Calculated properties

Compound & Symmetry & System & Method & Result & experiment \\
\hline
Cu$_{5}$NiAl$_{6}$ & Cmmm & - & OFR2 & density of states N(E) averaged over approximately E$_{F}$ ± 0.4 eV 0.223 states/eV per atom & - \\
Ni9AuBi2 & P4/mmm & on the lattice of Ni9AuSn2 & r2SCAN & ⟨d$_{NN}$⟩ 2.571 angstrom; mean Bi-site bond distance (CN = 12) 2.624 angstrom & - \\
Ir$_{3}$P$_{2}$ & P$\bar{4}$m2 & - & PET-OMat-S (machine-learned potential) & formation energy from the elements -0.35 eV atom⁻¹ & - \\
Cr2GaN & R3m & no spin & PBEsol & lattice parameter a 2.827 angstrom; cell length c 18.60 angstrom; ρ 7.265 g/cm3; ⟨d$_{NN}$⟩ 2.102 angstrom & Cr2GaN (P63/mmc): density = 6.82 g/cm³ (theoretical density from lattice parameters) \\
VRh & P4/mmm & - & HSE06 & V/N 13.2 Å3/atom & volume = 13.58 Å³/atom (diffraction) \\
AgAlPbS$_{4}$ & C2 & - & HSEsol & calculated lowest direct band-gap energy E$_{dir}$ 1.012 eV & - \\
Li$_{2}$NiPbO$_{4}$ & P2/m & - & CHGNet 0.3.0 (machine-learned potential) & softest optical mode frequency at q = 0 (negative if unstable) -87.49 cm^-1 & - \\
In3GaSb4 & I-42m & -1% uniaxial strain along [110] & HSEsol & calculated lowest direct band-gap energy E$_{dir}$ 0.207 eV & - \\